Simulation summary

Within r²SCAN, LuRu3B2 in P6/mmm (remark: the lattice has imaginary phonons at 295 K in one or more functionals) is found to have an a of 5.4421 angstrom and a cell parameter along the c axis of 3.0056 angstrom. When it is measured, a = 5.439, c = 3.016 Å (diffraction).